First-principles data

Crystal & Space group & System & Method & Remark & Result & experiment \\
\hline
SnZnNa$_{2}$S$_{4}$ & I-42m, tetragonal & - & r2SCAN meta-GGA & - & volume 24.7 Å³/atom & - \\
Ti2WIn & P4/mmm & neutral W vacancy, 32-atom cell & HSE06 hybrid DFT & - & density of states within about 0.4 eV of the Fermi level 0.477 states/eV per atom & - \\
Gd2O3 & - & (11-20) film, about 7 Å thick & DFT (PBEsol) & - & electron affinity 1.72 eV & - \\
Ga$_{3}$SeS$_{2}$ & Cm, monoclinic & freestanding sheet, number of layers: 2 & TM & doubtful & ionization energy 5.60 eV & - \\
monoclinic HfO2 & P21/c & (110) surface, 3.6 Å film & HSE06 hybrid DFT & - & calculated smallest direct gap 5.549 eV & bulk HfO2 (monoclinic, P21/c): smallest direct gap = 5.61 eV (powder, 300 K, diffuse reflectance) \\
Zr$_{3}$S$_{2}$Se$_{4}$ & - & neutral antisite sulfur on the selenium sublattice (SSe) (site 2 of 2) in a sheet, cell size N$_{atoms}$ = 27 & HISS & - & ionization energy 6.81 eV & - \\
TlTaSe3 & Pnma & - & r²SCAN+D3(BJ)-ATM & - & volume 25.9 Å³/atom & - \\
MnZrSr$_{2}$O$_{6}$ & Fm-3m, cubic & potassium substituting for strontium (KSr), substituted fraction x = 1/8 & r2SCAN meta-GGA & not the ground state & lattice constant a 7.917 Å; mean distance from the doped site to its 12 nearest neighbours 2.862 Å; change in volume per atom 0.168 % & - \\
ScNi2Ga & Fm-3m & (110) surface, 6.3 Å film & DFT (PBEsol) & - & density of states within about 0.2 eV of the Fermi level 0.704 states/eV per atom & - \\
ZnHg$_{5}$S$_{6}$ & P3m1, trigonal & cadmium substituting for mercury (CdHg) (site 2 of 5), substituted fraction x = 1/20 & DFT (PBEsol) & - & substitution energy -0.87 eV & - \\
(001)-oriented Sn$_{4}$Co surface & I4$_{1}$/acd, tetragonal & film thickness 11.5 Å & r²SCAN+rVV10 & doubtful & density of states within about 0.2 eV of the Fermi level 0.542 states/eV per atom & - \\
(100)-oriented Al$_{4}$Ni$_{2}$PtIr surface & I4mm, tetragonal & film thickness 8.1 Å & DFT (PBEsol) & - & calculated band gap 0.00 eV & - \\
Zr$_{8}$CN$_{2}$ & C2/m, monoclinic & - & SOGGA & doubtful: it includes the strain energy of another functional's geometry & energy of formation -0.86 eV/atom & - \\
NbMoWPt2Si6 & Cm & - & r2SCAN meta-GGA & - & density of states within about 0.4 eV of the Fermi level 0.434 states/eV per atom; shear modulus (Hill average) 73.48 GPa; Young's modulus (Hill average) 195.9 GPa; energy of mixing from NbMo2Pt2Si6 and NbW2Pt2Si6 in the Cm structure -0.079 meV/atom; Poisson's ratio (Hill average) 0.333; longitudinal speed of sound in a polycrystal 5.495 km/s & - \\
NbZr$_{3}$Hf$_{2}$N$_{6}$ & P4mm, tetragonal & - & PET-OMat-S (machine-learned potential) & - & elastic constant C44 91.35 GPa; Poisson's ratio (Hill average) 0.283 & - \\
(110)-oriented AuURbSe$_{3}$ surface & Cmcm, orthorhombic & film thickness 11.9 Å & DFT (PBEsol) & - & net moment 0.33 μB/atom & - \\
Zn$_{3}$MgSi$_{2}$O$_{8}$ & Imm2, orthorhombic & gold substituting for magnesium (AuMg), substituted fraction x = 1/4 & MACE-MPA-0 (machine-learned potential) & - & substitution energy 6.34 eV & - \\
(10-10)-oriented Bi$_{2}$NiAu surface & P-3m1, trigonal & film thickness 15.0 Å & r2SCAN meta-GGA & - & mean distance to the nearest neighbour 2.712 Å; distance between the film's outermost nuclei 13.58 Å; shortest distance between two atoms 2.688 Å & - \\
(110)-oriented Zn$_{3}$Au$_{2}$Ni surface & P4/mmm, tetragonal & film thickness 8.5 Å & r2SCAN meta-GGA & - & mean distance to the nearest neighbour 2.556 Å; distance between the film's outermost nuclei 6.464 Å; shortest distance between two atoms 2.387 Å & - \\
Zn$_{4}$Rh$_{6}$SrBa & P6/mmm, hexagonal & - & PET-OMat-S (machine-learned potential) & - & shear modulus (Hill average) 46.79 GPa; Young's modulus (Hill average) 122.6 GPa; elastic constant C11 161.4 GPa; elastic constant C12 83.14 GPa; elastic constant C13 71.37 GPa; elastic constant C33 197.1 GPa & - \\
Mo$_{3}$Ta & Fm-3m, cubic & - & r2SCAN meta-GGA & - & volume 16.1 Å³/atom & - \\
Ir$_{5}$Hf$_{3}$B$_{2}$ & P4/mbm, tetragonal & iron substituting for iridium (FeIr) (4-fold site), substituted fraction x = 1/20 & HSE06 hybrid DFT & doubtful & substitution energy 1.64 eV & - \\
YRhPt & C2/m & Ag substituting for Rh, 1 in 12 & HSE06 hybrid DFT & - & density of states within about 0.4 eV of the Fermi level 0.601 states/eV per atom & - \\
ZrPbTl$_{2}$S$_{4}$ & C2/c, monoclinic & neutral lithium interstitial defect (Li$_\text{i}$), 32-atom simulation cell, with respect to the elemental phases & MS1 & doubtful: it includes the strain energy of another functional's geometry & defect formation energy 0.15 eV & - \\